According to AM05, Cr2SbTe in No. 187 has a volume of 19.8 Å3/atom.

According to PET-MAD-S 1.6 (machine-learned potential), HgSiN2 in P3m1 (at 2.5 GPa) has a volume of 12.1 Å3/atom.

At the rSCAN level, RbCdSb in No. 129 shows a volume of 34.7 Å3/atom.

According to PET-MAD-S 1.6 (machine-learned potential), FeNiB2 in No. 26 (+2.25% isotropic strain within the (001) plane) has a volume of 7.9 Å3/atom.

At the PET-OMAD-S (machine-learned potential) level, Pb2SnTiO6 in No. 99 (-1% [100] uniaxial strain) shows a volume of 13.1 Å3/atom.

According to MACE-MPA-0 (machine-learned potential), LaBiAl2O6 in No. 155 has a volume of 11.2 Å3/atom.

At the PBEsol level, SrPbGe2O6 in No. 123 shows a volume of 11.2 Å3/atom.

According to PBE, BaPbTi2O6 in Pmm2 (+3% biaxial strain in the (100) plane) has a volume of 14.5 Å3/atom.

According to LDA, InSb3SeTe5 in No. 8 has a volume of 29.6 Å3/atom.

According to PBEsol, hexagonal Li3P in No. 194 (+1% isotropic strain within the (0001) plane) has a volume of 14.9 Å3/atom. When unstrained Li3P (P63/mmc) is measured, the volume is 14.63 Å³/atom (167 K, diffraction).

According to PBE, NaCuO in P4/mmm has a volume of 14.7 Å3/atom. In the lab, NaCuO (I4/m) shows a volume of 15.31 Å³/atom (diffraction).

According to PET-MAD-S 1.6 (machine-learned potential), ordered Al0.2Sc0.8N in No. 87 (+1.5% [001] uniaxial strain) has a volume of 10.8 Å3/atom.

At the LDA level, Hf3MoN4 in Pmn21 (+1.6% uniaxial strain along [001]) shows a volume of 11.1 Å3/atom.

According to GFN1-xTB (tight binding), Ga2SiO5 in Pnma has a volume of 12.2 Å3/atom.

According to PBE, galena (PbS) has a volume of 27.1 Å3/atom. Experimentally, it has a volume of 25.98 Å³/atom (200 K, diffraction).

According to PET-MAD-S 1.6+D3(BJ) (machine-learned potential), Al2O3 in No. 160 has a volume of 9.0 Å3/atom. Experimentally, Al2O3 (R-3c) has a volume of 8.48 Å³/atom (diffraction).